Calculated properties

When TiCoNiSi6 in I4mm, tetragonal (under 6 GPa) is calculated with PBEsol, the cell parameter a is 3.585 Å, the c is 18.79 Å, the crystallographic density Dx is 4.594 g cm⁻³, the mean nearest-neighbour (NN) spacing is 2.310 Å and the Ti-site bond length averaged over the 8 nearest neighbours is 2.592 Å.
When Mo2S3Se in P-3m1 is calculated with PBE+D3(BJ), the cell parameter a is 3.179 Å, the c is 24.49 Å, the crystallographic density Dx is 5.687 g cm⁻³, the mean nearest-neighbour (NN) spacing is 2.421 Å, the d_min(Mo–first shell) is 2.397 Å and the longest center-to-vertex distance in the Mo coordination polyhedron is 2.518 Å.
When Cs2PbO3 in Cmcm, orthorhombic ((001) in-plane biaxial strain of +2%) is calculated with PBEsol, the cell parameter a is 11.50 Å, the length of lattice vector b is 7.913 Å, the c is 6.021 Å, the crystallographic density Dx is 6.318 g cm⁻³, the mean nearest-neighbour (NN) spacing is 2.413 Å and the d_min(Pb–first shell) is 2.054 Å.
We ran PBE on Hf2Zr2C3N in R-3m, rhombohedral ((10-10) in-plane biaxial strain of -0.8%) and found that its cell parameter a is 3.297 Å, its c is 31.92 Å, its crystallographic density Dx is 9.831 g cm⁻³, its mean nearest-neighbour (NN) spacing is 2.296 Å, its d_min(Hf–first shell) is 2.301 Å and its longest center-to-vertex distance in the Hf coordination polyhedron is 2.350 Å.
When FePd (L1_0, P4/mmm) is measured, a = 2.73, c = 3.73 Å (small primitive tetragonal cell). When L10 FePd in P4/mmm (spins ferromagnetic) is calculated with PBEsol, the cell parameter a is 2.668 Å, the c is 3.725 Å, the crystallographic density Dx is 10.16 g cm⁻³ and the mean nearest-neighbour (NN) spacing is 2.651 Å.
When ordered Sn0.1Si0.4Ge0.5 in Cm, monoclinic is calculated with r2SCAN, the cell parameter a is 13.24 Å, the length of lattice vector b is 3.997 Å, the c is 9.793 Å, the crystallographic density Dx is 4.369 g cm⁻³, the mean nearest-neighbour (NN) spacing is 2.417 Å and the interaxial angle β in the conventional cell is 119.4 °.
When TaMn6Al3As3 in P-6m2, hexagonal ((0001) in-plane biaxial strain of -1.2%) is calculated with PBEsol, the cell parameter a is 4.899 Å, the c is 8.270 Å, the crystallographic density Dx is 7.886 g cm⁻³, the mean nearest-neighbour (NN) spacing is 2.495 Å, the d_min(Ta–first shell) is 2.672 Å and the longest center-to-vertex distance in the Ta coordination polyhedron is 3.172 Å.
We ran PBEsol on ordered Sn0.25Ge0.75 in R3m, rhombohedral (uniaxially strained by -1% along [0001]) and found that its cell parameter a is 4.182 Å, its c is 20.29 Å, its crystallographic density Dx is 5.456 g cm⁻³, its mean nearest-neighbour (NN) spacing is 2.504 Å, its d_min(Sn–first shell) is 2.590 Å and its longest center-to-vertex distance in the Sn coordination polyhedron is 2.632 Å.
In experiments on unstrained CuS (hexagonal, P63/mmc), the density is 4.6 g/cm³ (298 K). We ran r2SCAN on CuS in P42/mmc, tetragonal (uniaxially strained by -1.5% along [110]) and found that its cell parameter a is 3.443 Å, its c is 6.018 Å, its crystallographic density Dx is 4.452 g cm⁻³, its mean nearest-neighbour (NN) spacing is 2.286 Å, its d_min(S–first shell) is 2.286 Å and its longest center-to-vertex distance in the S coordination polyhedron is 2.286 Å.
In experiments on Si2O3H2 (R-3), a = 9.047, c = 15.162 Å (single crystal, 100 K, single-crystal X-ray diffraction) and the density is 1.88 g/cm³ (293 K). When Si2O3H2 in R-3, rhombohedral is calculated with r2SCAN+D3(BJ), the cell parameter a is 8.862 Å, the c is 14.76 Å, the crystallographic density Dx is 2.109 g cm⁻³, the mean nearest-neighbour (NN) spacing is 1.526 Å, the d_min(Si–first shell) is 1.452 Å and the longest center-to-vertex distance in the Si coordination polyhedron is 1.624 Å.
When Hf2ZrSSe5 in P3m1, trigonal ((0001) in-plane biaxial strain of +0.5%) is calculated with PBE+D3(BJ), the cell parameter a is 3.725 Å, the c is 18.00 Å, the crystallographic density Dx is 6.721 g cm⁻³, the mean nearest-neighbour (NN) spacing is 2.648 Å, the d_min(Se–first shell) is 2.668 Å and the longest center-to-vertex distance in the Se coordination polyhedron is 2.700 Å.
When Mn2NiO3 in P-3m1 is calculated with PBE, the cell parameter a is 3.121 Å, the c is 7.292 Å, the crystallographic density Dx is 5.847 g cm⁻³ and the mean nearest-neighbour (NN) spacing is 2.166 Å.
When ordered Mg0.5Zn0.5O in Cm, monoclinic ((100) in-plane biaxial strain of +2%) is calculated with r2SCAN, the cell parameter a is 20.89 Å, the length of lattice vector b is 3.330 Å, the c is 5.726 Å, the crystallographic density Dx is 4.218 g cm⁻³, the mean nearest-neighbour (NN) spacing is 1.979 Å and the d_min(Zn–first shell) is 1.976 Å.
When ordered W0.25Mo0.75Te2 in Pmm2, orthorhombic (uniaxially strained by -1% along [100]) is calculated with rev-vdW-DF2, the cell parameter a is 3.499 Å, the length of lattice vector b is 14.10 Å, the c is 6.136 Å, the crystallographic density Dx is 8.186 g cm⁻³, the mean nearest-neighbour (NN) spacing is 2.728 Å and the d_min(Te–first shell) is 2.726 Å.
We ran PBEsol on ordered Sc0.75In0.25N in I4/mmm, tetragonal and found that its cell parameter a is 4.510 Å, its c is 9.057 Å, its crystallographic density Dx is 5.511 g cm⁻³ and its mean nearest-neighbour (NN) spacing is 2.226 Å.
When Y2BiTaO7 in Imma, orthorhombic is calculated with PBE, the cell parameter a is 7.473 Å, the length of lattice vector b is 7.666 Å, the c is 10.84 Å, the crystallographic density Dx is 7.273 g cm⁻³ and the mean nearest-neighbour (NN) spacing is 2.123 Å.